DFT results

Q: What does PBEsol give for LaPd₄Si (Cmmm)?
A: The average volume per atom is 17 Å3/atom.

Task: estimate the r²SCAN result for Nb₆Mo (R3̄).
Answer: average volume per atom 18 Å3/atom

Task: estimate the r2SCAN+D4 result for C10F8 (P21/c) (at 0.5 GPa).
Answer: average volume per atom 12 Å3/atom
Measurements on C10F8 (P21/c) at ambient pressure find a volume of 11.76 Å³/atom (100 K, diffraction).

Task: estimate the rVV10 result for Kr (krypton) (Fm3̄m) (at 6 gigapascals).
Answer: average volume per atom 30 Å3/atom

Task: estimate the rev-vdW-DF2 result for HgCl₂ (corrosive sublimate) (Pnma) ((100) in-plane biaxial strain of +1.5%).
Answer: average volume per atom 28 Å3/atom
In the lab, unstrained HgCl2 (Pnma) shows a volume of 27.37 Å³/atom (diffraction).

Task: estimate the HSE06 result for Ca₂LaPt₂PdGa₃ (Amm2) (at 3 gigapascals).
Answer: average volume per atom 20 Å3/atom

Q: What does rSCAN give for MgZr₃N₄ (Pm3̄m)?
A: The average volume per atom is 12 Å3/atom.

Q: What does SevenNet-l3i5 (machine-learned potential) give for Mg₂AgO₆Br (R3)?
A: The average volume per atom is 11 Å3/atom.

Task: estimate the MS-B86bl result for ScSF (P4/nmm).
Answer: average volume per atom 14 Å3/atom

Task: estimate the MACE-MPA-0 (machine-learned potential) result for Ta₅WCo₄ (P4/mmm).
Answer: average volume per atom 15 Å3/atom

Q: What does PBEsol give for tetragonal dizinc titanate?
A: The average volume per atom is 11 Å3/atom.
Measurements on it find a volume of 10.81 Å³/atom (diffraction).

Q: What does PBEsol give for BaAuSn3 (I4mm) (-1% biaxial strain in the (001) plane)?
A: The average volume per atom is 27 Å3/atom.
In experiments on unstrained BaAuSn3 (I4mm), the volume is 27.75 Å³/atom (293 K, diffraction).

Q: What does r²SCAN give for Ti4Ga2S (C2/m)?
A: The average volume per atom is 16 Å3/atom.

Task: estimate the PBEsol result for Ba₂Ca₂Zn₂AsPBi₂ (Cm) (at 1.5 gigapascals).
Answer: average volume per atom 28 Å3/atom

Task: estimate the PBEsol result for Ti₅Pt (Cmmm) (+1% uniaxial strain parallel to [010]).
Answer: average volume per atom 16 Å3/atom

Task: estimate the PBEsol result for beta′-MoO3 (P21/c) (at 4.5 GPa).
Answer: average volume per atom 12 Å3/atom
As measured, MoO3 (P21/c) at ambient pressure has a volume of 13.34 Å³/atom (diffraction).